orthorhombic SiS2 (Ibam): calculated and measured properties

### Cohesive energy
| source | value | notes |
|---|---|---|
| AFQMC, on the r2SCAN+rVV10 structure | 4.37 eV/atom | calculated |
| the RPA on formation and cohesion (on r2SCAN's orbitals) | 4.09 eV/atom | calculated |
| r2SCAN+rVV10 | 4.4 eV/atom | calculated |
| AFQMC | 4.369 eV/atom | calculated |
| diffusion Monte Carlo, on the r2SCAN+rVV10 structure | 4.34 eV/atom | calculated |
| RPA, on the r2SCAN+rVV10 structure | 4.09 eV/atom | calculated |
| diffusion Monte Carlo on cohesion (with LDA's fixed nodes) | 4.28 eV/atom | calculated |
| r2SCAN | 4.28 eV/atom | calculated |
| measured | 4.21 eV per atom | heats of formation |

### Highest zone-center phonon (calculated without LO-TO splitting)
| source | value | notes |
|---|---|---|
| PBE+D3(BJ) | 611.5 cm⁻¹ | calculated |
| optB88-vdW | 595.4 cm⁻¹ | calculated |
| rev-vdW-DF2 | 600.1 cm⁻¹ | calculated |
| r2SCAN+D3(BJ) | 625.8 cm⁻¹ | calculated |
| r2SCAN+D4 | 625.5 cm⁻¹ | calculated |
| PET-MAD-S 1.6+D3(BJ) (machine-learned potential) | 625.8 cm⁻¹ | calculated |
| HSE06+D3 | 636.9 cm⁻¹ | calculated |
| LDA | 621.7 cm⁻¹ | calculated |
| PET-OMAD-S+D3(BJ) (machine-learned potential) | 614.9 cm⁻¹ | calculated |
| optPBE-vdW | 594.4 cm⁻¹ | calculated |
| rVV10 | 589.2 cm⁻¹ | calculated |
| r2SCAN+rVV10 | 622.5 cm⁻¹ | calculated |
| measured | 630 cm⁻¹ | bulk chain structure of edge-sharing tetrahedra, Raman |

### Formation energy
| source | value | notes |
|---|---|---|
| optB88-vdW | -0.779 eV/atom | calculated |
| HSE06 | -0.761 eV/atom | calculated |
| LDA | -0.748 eV/atom | calculated |
| SCAN | -0.766 eV/atom | calculated |
| RPA@r2SCAN | -0.869 eV/atom | calculated |
| optB86b-vdW | -0.661 eV/atom | calculated |
| PBE0 | -0.765 eV/atom | calculated |
| vdW-DF2 | -0.648 eV/atom | calculated |
| PBEsol | -0.665 eV/atom | calculated |
| HSEsol | -0.748 eV/atom | calculated |
| PBE+D3 | -0.734 eV/atom | calculated |
| r2SCAN | -0.759 eV/atom | calculated |
| PBE | -0.682 eV/atom | calculated |
| RPA, on the r2SCAN+rVV10 structure | -0.78 eV/atom | calculated |
| measured | -250.6 kJ/mol, or -0.8658 eV/atom | formation enthalpy, 298 K |